Calculated properties

## PbAl2S4 [Cccm, No. 66]
r²SCAN+rVV10 results
bulk modulus: 46 GPa

## Ba2LaRuO6 [C2/m, No. 12]
HSE06, on the structure from r²SCAN, of the electrons alone, at long wavelengths results
birefringence Δn: 0.011
real part of the refractive index: 2.234

## FeCoB [Fmmm, No. 69], (110)-oriented surface
r2SCAN results
γ_surf: 2.64 J/m^2

## Sr2Ga [Pnma], (210) surface
r²SCAN+rVV10 results
γ_surf: 0.61 J/m^2

## samarium(II) telluride [Pm-3m, No. 221]
HSE06 results
remark: 4f moments left out; the magnetic order is undecided
magnetization M: 0.36 μ_B/atom

## Bi2SeS2 [R-3m, No. 166]
AMSET without the carriers' screening of phonons (r²SCAN's bands fitted to HSE06's, with spin-orbit coupling) results
electron mobility at room temperature (AMSET): 206 cm²/Vs
peak n-type thermoelectric power factor S²σ at room temperature from AMSET: 3.2 μW/(cm K²)
S (AMSET, ne = 10¹⁹ cm⁻³, T = 300 K): -117 μV K⁻¹
peak n-type ZT at room temperature with an assumed lattice thermal conductivity: 0.09
second-best-axis μn at room temperature computed with AMSET: 284 cm²/Vs
polar optical phonon scattering rate of electrons in the pure crystal at room temperature: 48.5 per ps
measured: Bi2SeS2 (Pnma): electron mobility = 21.1 cm²/(V s) (polycrystal, 99% dense, 6e+18 carriers per cm³, 295 K, Hall mobility, van der Pauw Hall effect)

## LiAg6Cd [C2/m]
r2SCAN results
bulk modulus: 86 GPa

## Cu2Ga2Te3S [C2, No. 5]
r2SCAN results
crystal density: 5.68 g/cm3
energy relative to the most stable decomposition products: 31 meV/atom
cohesive energy per atom: 3.31 eV/atom

## Cd2V2O7 [C2/m]
r²SCANh results
calculated direct gap Eg^dir: 4.00 eV
crystal density: 4.74 g/cm3
energy relative to the most stable decomposition products: -42 meV/atom

## ZrIn [P4/mmm]
r2SCAN results
elastic shear modulus: 55 GPa
elastic modulus: 140 GPa

## HfMoC2 [P63/mmc, No. 194]
r2SCAN results
magnetization M: 0.00 μ_B/atom

## Sr2Ag5Al5 [Pmmm, No. 47]
r2SCAN results
bulk modulus: 75 GPa

## Na4MgSi2Se6 [C2, No. 5]
r2SCAN results
magnetization M: 0.00 μ_B/atom

## NiPtO2 [R-3m]
r2SCAN results
crystal density: 11.15 g/cm3
energy relative to the most stable decomposition products: -86 meV/atom
cohesive energy per atom: 4.93 eV/atom
D(EF): 0.41 per eV per atom

## TiV3 [P4/nmm, No. 129]
r2SCAN results
crystal density: 5.78 g/cm3
energy relative to the most stable decomposition products: 58 meV/atom
D(EF): 1.58 per eV per atom

## BiAl(BO3)2 [R-3, No. 148]
HSEsol results
V/N: 10.0 Å³/atom

## Sr3P4 [Fdd2], temperature: 900, bands: hse06, carriers: holes, doping: 19
perturbation theory (r²SCAN) results
electronic contribution to the dielectric constant as entered in AMSET: 8.2

## ZnP [Pbca, No. 61]
r2SCAN results
κL along the highest-κ direction at room temperature (r2SCAN, BTE): 5.84 W/(m K)

## chalcopyrite magnesium germanium diarsenide
ensemble Monte Carlo (on r²SCAN's valleys corrected by HSE06) results
600 K electron velocity roll-off from the peak field Ep to 2E_p: 28 %
electron vd,max (600 K): 0.525 10⁷ cm/s
electric field to reach 90% of the maximum electron drift velocity at 600 K: 6.1 kV/cm
Monte Carlo electron mobility along the field at 600 K: 1000 cm²/Vs
field of maximum electron drift velocity E_peak (T = 600 K): 9.0 kV/cm
average electron energy at 100 kV/cm and 600 K: 0.397 eV

## K2Ta3Cl9 [P-1], no spin
r2SCAN results
formation enthalpy: -1.75 eV/atom

## Mg2ZnS3 [Cmc21, No. 36], temperature: 300, grain: 20
HSE06 results
maximum directional lattice thermal conductivity κ_lat at room temperature (BTE with HSE06 force constants): 15.79 W/(m K)
mean phonon thermal conductivity κph at room temperature for isotopically pure material (Boltzmann transport, HSE06): 14.73 W/(m K)
Γ_4ph/Γ_total of heat-carrying modes (300 K, BTE, HSE06): 9.1 %
HSE06 BTE mean free path Λ50 at 50% thermal conductivity accumulation at room temperature: 103.2 nm
κ_lat (a axis, 300 K, HSE06 BTE): 12.89 W/(m K)
κL along b at room temperature (BTE, HSE06): 13.74 W/(m K)

## CsBaNbS4 [P21/m, No. 11], (011)-oriented surface
r2SCAN results
γ_surf: 0.18 J/m^2

## Cu2CoTeO6 [I212121, No. 24]
HSE06 results
magnetization M: 0.00 μ_B/atom

## KUO3 [Pm-3m]
HSE06 results
HSE06 BTE mean free path Λ50 at 50% thermal conductivity accumulation at room temperature: 9.3 nm
Γ_4ph/Γ_total of heat-carrying modes (300 K, BTE, HSE06): 17.7 %

## KCuZrSe3 [Cmcm, No. 63]
TASK results
TASK-calculated energy separation between the lowest direct gap and the fundamental gap: 0.00 eV

## ordered SnSe0.25S0.75 [P-1, No. 2]
r2SCAN results
high-frequency dielectric constant ε∞ (r2SCAN): 13.15

## Tb2Mo2C3 [C2/m, No. 12]
r2SCAN results
remark: 4f moments left out
magnetization M: 0.00 μ_B/atom

## geikielite (magnesium titanium trioxide), temperature: 300, grain: 20
Boltzmann equation in PBEsol results
PBEsol-BTE ⟨κ_lat⟩ at room temperature: 10.93 W/(m K)
lattice thermal conductivity along the least conductive direction at room temperature (BTE, PBEsol): 10.21 W/(m K)
lattice thermal conductivity anisotropy κ_max/κ_min at room temperature (PBEsol, BTE): 1.11
average fractional linewidth Γ/ω at room temperature from the phonon BTE with PBEsol force constants: 1.90 %
fraction of lattice thermal conductivity due to wave-like tunneling at room temperature from the Boltzmann transport equation with PBEsol: 5.00 %
κl,avg (300 K, grain size 20 nm, BTE/PBEsol): 4.56 W/(m K)
measured: thermal conductivity = 6.7 W/(m K) (ceramic, 298 K, 1.7% porosity)

## Ni4SiB [Pnma]
r2SCAN results
elastic shear modulus: 79 GPa
elastic modulus: 214 GPa

## Co2Ge [Pnma]
r²SCAN+DMFT at 600 K with a fixed double counting, paramagnetic, with an assumed rate for phonons results
remark: with mostly assumed scattering
DMFT resistivity at 600 K: 106 μΩ-cm

## K2AgP [Cmcm], (311) surface
r2SCAN results
remark: perhaps lowered by a distortion
γ_surf: 0.54 J/m^2

## AgBi3O6 [P2/m]
HSEsol results
formation enthalpy: -0.82 eV/atom